DFT results

According to HSEsol, the (11-20) surface of Mg2HgZnS4 [P3m1] (9.9 Å film) has a computed direct band gap of 2.699 eV.
According to HISS, the (001) surface plane of monoclinic CdSnGe<sub>2</sub>O<sub>6</sub> [C2/c] (5.3 Å film) has a computed direct band gap of 3.947 eV.
At the HSE06+D3 level, a two-dimensional crystal of monoclinic Bi<sub>2</sub>Sb<sub>4</sub>STe<sub>8</sub> [Cm] (2 layers) shows a computed direct band gap of 0.820 eV.
At the MS1 level, cubic Ba<sub>2</sub>AuP [Fm-3m] shows a computed direct band gap of 1.109 eV.
According to PBEsol, the (100) surface plane of orthorhombic Ag<sub>2</sub>SnSTe<sub>2</sub> [Cmc2<sub>1</sub>] (6.6 Å film) has a computed direct band gap of 0.878 eV.
When bulk GeO2 (rutile, P42/mnm) is measured, the band gap is 4.68 eV (10 K, optical absorption). At the r2SCAN+rVV10 level, the (010) surface plane of orthorhombic GeO<sub>2</sub> [Pna2<sub>1</sub>] (14.3 Å film) shows a computed direct band gap of 2.842 eV.
According to LDA, triclinic ZrS<sub>2</sub>I<sub>2</sub> [P-1] has a computed direct band gap of 1.206 eV.
In the lab, bulk PbSbO2I (alloy, I4/mmm) shows a band gap of 2.48 eV (UV/Vis diffuse reflectance). According to PBEsol, the (100) surface plane of orthorhombic PbSbO<sub>2</sub>I [Cmcm] (11.5 Å film) has a computed direct band gap of 1.256 eV.